Calculated properties

According to WC, wurtzite CdSe (space group P6₃mc, hexagonal) has a computed smallest direct gap of 0.512 eV. In experiments on it, the band gap is 1.8 eV (295 K).

According to HSE06@PBE, monoclinic Tl₆PSbO₆ (space group Cm, monoclinic) has a computed smallest direct gap of 1.520 eV.

At the r2SCANh level, tetragonal SrZrO₂Te (space group P4/mmm, tetragonal) shows a computed smallest direct gap of 2.872 eV.

According to HSE06, tetragonal ordered Hf₀.₅Ti₀.₅O₂ (space group I4̄m2, tetragonal) (under biaxial strain of +2% in the (001) plane) has a computed smallest direct gap of 3.983 eV.

According to HSE06@PBE, B4 MgO (under an applied pressure of 6 GPa) has a computed smallest direct gap of 5.245 eV. In the lab, MgO (rock salt, Fm-3m) at ambient pressure shows a band gap of 7.83 eV.

At the PBE level, Ba2SrZr2SnO9 (space group P3m1) (at 12 GPa) shows a computed smallest direct gap of 4.305 eV.

According to GLLB-SC, orthorhombic ordered BaZr₀.₅Ti₀.₅O₃ (space group Pmm2, orthorhombic) (under an applied pressure of 9 GPa) has a computed smallest direct gap of 4.613 eV.

At the GW (G₀W₀@LDA) level, cubic AlF₃ (uniaxial strain ∥ [001]: +3%, transverse dimensions constant) shows a computed smallest direct gap of 12.92 eV. Experiment gives unstrained AlF3 (R-3c) a band gap of 11.0 eV (approximate value).